Computed values

formula & symmetry & case & expt. & functional & remark & result \\
\hline
Ga$_{3}$AsN$_{2}$ & Cmc2$_{1}$, No. 36 & - & - & PET-OMat-S (machine-learned potential) & - & average volume per atom 15 Å³/atom \\
SrCdZnAs$_{2}$ & P3m1, No. 156 & - & - & GGA-PBEsol & doubtful: the gap is so narrow that the bands may be crossed or inverted & calculated electronic band gap 0.1 eV \\
Cd$_{4}$ZnS$_{3}$Se$_{2}$ & Cm, No. 8 & phosphorus incorporated on the sulfur sublattice (site 1 of 3), substituted fraction x = 1/9 & - & GGA-PBEsol & doubtful & total spin magnetic moment of the cell 0.390 Bohr magnetons; largest local magnetic moment (spin contribution) 0.048 Bohr magnetons \\
InGaS$_{2}$ & P3m1, No. 156 & 2D form, 1 ML & - & HSE & doubtful & ionization energy 7.1 eV \\
GaAl$_{2}$Sb$_{3}$ & P3m1, No. 156 & - & - & HSE & - & calculated direct gap E$_{g}$,dir 1.278 eV \\
CoCuAl$_{2}$ & P4/mmm, No. 123 & (110) surface plane, 12.2 Å thick film & - & vdW-DF-cx & doubtful: it includes the strain energy of another functional's geometry & E$_{surf}$ 1.9 J/m² \\
AgAu$_{4}$CuSn$_{6}$ & R3, No. 146 & - & - & optB88-vdW & doubtful: it includes the strain energy of another functional's geometry & energy relative to the composition-weighted average of Au$_{5}$CuSn$_{6}$ and Ag$_{5}$CuSn$_{6}$ in their R-3 forms -0.056 meV/atom \\
InGaAlN$_{3}$ & P3m1, No. 156 & (11-20) surface plane, 6.6 Å thick film & - & GGA-PBE & - & average nearest-neighbor distance ⟨d$_{NN}$⟩ 1.909 angstrom; height difference between the highest and lowest nuclei in the film 5.514 angstrom; shortest interatomic contact 1.802 angstrom \\
Cd5SSe4 & Imm2 & - & - & PET-OMat-S (machine-learned potential) & without LO-TO splitting & top zone-centre optical mode 253 cm-1 \\
Ni$_{2}$TlS$_{2}$ & I4/mmm, No. 139 & - & a = 3.79, c = 12.77 Å (ThCr2Si2-type tetragonal, 300 K, powder XRD) & GGA-PBEsol & - & unit-cell edge length a 3.718 angstrom; lattice parameter c 12.54 angstrom; ρ$_{calc}$ 7.397 g/cm³; average nearest-neighbor distance ⟨d$_{NN}$⟩ 2.426 angstrom; shortest interatomic contact 2.218 angstrom \\
MnBi & P6$_{3}$/mmc, No. 194 & (10-10) surface plane, 14.6 Å thick film & bulk MnBi (low-temperature phase, NiAs type, P63/mmc): band gap 0 eV (metallic, no gap) & WC & - & calculated electronic band gap 0.0 eV \\
B20 NiSi & P213 & (001) surface, 4.5 Å film & - & GGA-PBEsol & - & E$_{surf}$ 1.2 J/m² \\